First-principles data

HSE06 hybrid DFT predicts that SrPdO$_{3}$ (C2/m, No. 12) ((010)-plane biaxial strain: +2%) has a calculated minimum direct energy gap of 3.328 eV. B1WC gives In$_{3}$GaSe$_{2}$S$_{2}$ (Cm, No. 8) (at a pressure of 6 GPa) a calculated minimum direct energy gap of 1.587 eV. HSE03 predicts that layered hexagonal MgMoN$_{2}$ has a calculated minimum direct energy gap of 2.196 eV. evGW0@PBEsol gives MgC2 (C2/m) a calculated minimum direct energy gap of 5.363 eV. HSE06 hybrid DFT gives Sr2Sb2O7 (Imma) (-1.6% biaxial strain in the (001) plane) a calculated minimum direct energy gap of 3.889 eV. vdW-DF-cx gives CaAgSbO4 (I-4) (remark: doubtful: it relaxed to a cell whose proportions differ from the given one's by over 8%) a calculated minimum direct energy gap of 0.997 eV. HSE06 hybrid DFT predicts that CdZn$_{3}$W$_{4}$O$_{16}$ (P2, No. 3) ((100)-plane biaxial strain: +1%) has a calculated minimum direct energy gap of 4.489 eV. DFT-LDA predicts that KAlSeTe (I212121) (+3.6% uniaxial strain along [010]) has a calculated minimum direct energy gap of 2.198 eV. HSE06 hybrid DFT gives Hf$_{2}$PtSSe$_{5}$ (P3m1, No. 156) a calculated minimum direct energy gap of 1.738 eV and a directionally averaged hole effective mass (harmonic mean) of 0.828 mₑ. DFT (PBEsol) predicts that dolomite-type SrMgC$_{2}$O$_{6}$ has a calculated minimum direct energy gap of 5.209 eV. HISS predicts that TlCdFCl$_{2}$ (P2$_{1}$/m, No. 11) has a calculated minimum direct energy gap of 5.236 eV. r2SCAN meta-GGA gives Sr4Au4As3P (Imm2) (-0.5% biaxial strain in the (001) plane) a calculated minimum direct energy gap of 0.511 eV. AM05 predicts that SrAl$_{2}$S$_{4}$ (I422, No. 97) has a calculated minimum direct energy gap of 3.923 eV. HSE06 hybrid DFT predicts that NaZnP (P6$_{3}$/mmc, No. 194) has a calculated minimum direct energy gap of 1.848 eV. HSE06 hybrid DFT gives Nb$_{2}$O$_{5}$ (C2/m, No. 12) (+1% strain applied along the [001] axis) a calculated minimum direct energy gap of 4.163 eV. Experimentally, unstrained Nb2O5 (orthorhombic T-phase, Pbam) has a band gap of 3.42 eV (powder, UV-vis spectroscopy). HSE06 hybrid DFT gives Li$_{2}$Al$_{2}$Se$_{3}$Te (C2, No. 5) a calculated minimum direct energy gap of 3.525 eV. r²SCANh predicts that Sr2ScO3Cl (P4/nmm) (+3% uniaxial strain along [110]) has a calculated minimum direct energy gap of 5.511 eV. QSGW gives TaRhSn (F-43m) a calculated minimum direct energy gap of 2.103 eV. evGW0@r²SCAN gives InGa$_{2}$AlP$_{4}$ (P3m1, No. 156) a calculated minimum direct energy gap of 2.156 eV. M08-HX gives GaAl$_{2}$SbP$_{2}$ (Cm, No. 8) a calculated minimum direct energy gap of 3.316 eV. HSE06 hybrid DFT gives cubic perovskite BaZrS$_{3}$ a calculated minimum direct energy gap of 1.649 eV. When BaZrS3 (Pnma) is measured, the band gap is 1.78 eV (powder, diffuse reflectance). GW (G0W0 from HSE06) gives ordered Cd$_{0.75}$Hg$_{0.25}$Te (R3m, No. 160) (+2.25% strain applied along the [1-100] axis) a calculated minimum direct energy gap of 0.975 eV. When Cd0.75Hg0.25Te (alloy, F-43m) is measured, the optical gap is 1.15 eV (film, electrodeposited as x = 0.72, annealed at 300 C with Hg loss, optical absorption). HSE06 hybrid DFT gives CaIn$_{2}$PbBr$_{6}$ (R3, No. 146) (-3% strain applied along the [0001] axis) a calculated minimum direct energy gap of 3.731 eV. HSEsol+SOC gives LiYSe$_{2}$ (I4$_{1}$/amd, No. 141) a calculated minimum direct energy gap of 2.100 eV. HSE06 hybrid DFT gives MgCd$_{3}$SeTe$_{3}$ (Pmm2, No. 25) (+1% strain applied along the [010] axis) a calculated minimum direct energy gap of 1.750 eV. HSE06 hybrid DFT gives YScF$_{6}$ (Fm-3m, No. 225) (fixed YGaF$_{6}$ cell) a calculated minimum direct energy gap of 9.799 eV. DFT-LDA gives tetradymite (Bi$_{2}$Te$_{2}$S) (+3.38% [1-100]/[0001] shear strain) a calculated minimum direct energy gap of 0.235 eV. When unstrained Bi2Te2S (R-3m) is measured, the band gap is 0.22 eV (polycrystal, from the Seebeck coefficient against temperature). LC-ωPBE predicts that ZrSiO$_{4}$ (I4$_{1}$/amd, No. 141) ((110)-plane biaxial strain: +4.5%) has a calculated minimum direct energy gap of 12.21 eV. HSE06 hybrid DFT predicts that Na$_{2}$AgPO$_{4}$ (I-42m, No. 121) has a calculated minimum direct energy gap of 4.413 eV. WC predicts that ordered Ga$_{0.5}$Al$_{0.5}$N (Pmc2$_{1}$, No. 26) ((001) plane strained biaxially by -3%, remaining dimensions unchanged) has a calculated minimum direct energy gap of 3.376 eV. DD-RSH-CAM gives KGaGeS$_{4}$ (I-4, No. 82) (fixed KGaSnS$_{4}$ cell) a calculated minimum direct energy gap of 4.629 eV. HSE06 hybrid DFT predicts that CsNaPbF$_{6}$ (P312, No. 149) has a calculated minimum direct energy gap of 5.794 eV.